First-principles data

3R-molybdenum diselenide / HSE06+D3 / atomic volume 20.1 Å^3/atom
hexagonal close-packed rhodium metal / MACE-MPA-0 (machine-learned potential) / atomic volume 14.1 Å^3/atom; vs experimental value: Rh (Fm-3m): volume = 13.75 Å³/atom (diffraction)
Cu4STe5Zr2 (Cm, #8) / MACE-MPA-0 (machine-learned potential) / atomic volume 24.7 Å^3/atom
O7PbTi2Zr (P2_1/m, #11) / GGA-PBEsol / atomic volume 12.9 Å^3/atom
potassium nickel trichloride (Pm-3m, #221) / r²SCAN (remark: not the ground state; doubtful) / atomic volume 21.1 Å^3/atom; vs experimental value: KNiCl3 (P63cm): volume = 23.80 Å³/atom (diffraction)
Co3Cr (Pm-3m, #221) / PET-OMat-S (machine-learned potential) / atomic volume 10.7 Å^3/atom
zinc aluminate (Cmcm, #63) / SevenNet-l3i5+D3(BJ) (machine-learned potential) / atomic volume 8.7 Å^3/atom; vs experimental value: ZnAl2O4 (Fd-3m): volume = 9.44 Å³/atom (diffraction)
CNa4SSr (P-6m2, #187) / r²SCAN / atomic volume 23.4 Å^3/atom